With MS0, we obtain for niobium-site potassium in ferroelectric LiNbO3 (12.5% K) a theoretical largest spacing between adjacent energy levels near the Fermi level of 1.689 eV and a theoretical HOMO-LUMO gap of 0.000 eV. Measurements on undoped LiNbO3 (R3c) find a band gap of 4.09 eV (UV absorption edge). Calculations on a neutral aluminum vacancy defect in SrAl2As2 [R-3m, #166] (35-atom cell) with WC yield a theoretical largest spacing between adjacent energy levels near the Fermi level of 0.359 eV and a theoretical HOMO-LUMO gap of 0.000 eV. With AK13, we obtain for Cu substituting for Ag (site 2 of 2) in Sc3PdAg3O8 [C2/m] (1 in 6) (remark: doubtful) a theoretical largest spacing between adjacent energy levels near the Fermi level of 1.014 eV. Calculations on a neutral zirconium vacancy defect in ordered Hf0.5Zr0.5S2 [C2/c, #15] (36-atom cell) with DSH (remark: doubtful: the moment doesn't fit the electron count, so bands are partly filled on this k-mesh) yield a theoretical largest spacing between adjacent energy levels near the Fermi level of 1.123 eV, a theoretical HOMO-LUMO gap of 0.000 eV, a net μ_spin per cell of 0.750 Bohr magnetons and a maximum local spin moment of 0.359 Bohr magnetons. With HSE06, we obtain for vanadium-site gallium in zircon-type BiVO4 (1 in 6) a theoretical largest spacing between adjacent energy levels near the Fermi level of 3.110 eV and a theoretical HOMO-LUMO gap of 0.000 eV. With HSE06, we obtain for S substituting for O in CsRb2IrO4 [I-4m2] (1 in 16) a theoretical largest spacing between adjacent energy levels near the Fermi level of 1.605 eV, a theoretical HOMO-LUMO gap of 1.605 eV, a net μ_spin per cell of 8 Bohr magnetons and a maximum local spin moment of 0.808 Bohr magnetons. With HISS, we obtain for ICl [Cm, #8] a theoretical largest spacing between adjacent energy levels near the Fermi level of 3.326 eV and a theoretical HOMO-LUMO gap of 3.326 eV. With HSE06, we obtain for gallium-site tin in GaAl2P3 [P31m, #157] (1 in 6) a theoretical largest spacing between adjacent energy levels near the Fermi level of 2.017 eV and a theoretical HOMO-LUMO gap of 0.000 eV. With GGA-PBEsol, we obtain for aluminum-site tin (next to 6 C) in Al2CO [R-3m, #166] (1 in 16) a theoretical largest spacing between adjacent energy levels near the Fermi level of 0.670 eV and a theoretical HOMO-LUMO gap of 0.000 eV. Calculations on Sr substituting for Ca (6-fold site) in Ca2LaRuO6 [Pc] (1 in 8) with HISS (remark: not the ground state) yield a theoretical largest spacing between adjacent energy levels near the Fermi level of 3.414 eV, a theoretical HOMO-LUMO gap of 3.414 eV, a net μ_spin per cell of 12 Bohr magnetons and a maximum local spin moment of 1.966 Bohr magnetons. With GW (G0W0@r²SCAN), we obtain for neutral argon in an interstitial position in HgCrF6 [R-3, #148] (32-atom cell) (remark: doubtful) a theoretical largest spacing between adjacent energy levels near the Fermi level of 2.623 eV. With GGA-PBEsol, we obtain for bismuth-site tellurium (site 1 of 2) in CaBiO3 [R3, #146] (1 in 6) a theoretical largest spacing between adjacent energy levels near the Fermi level of 1.534 eV and a theoretical HOMO-LUMO gap of 0.000 eV.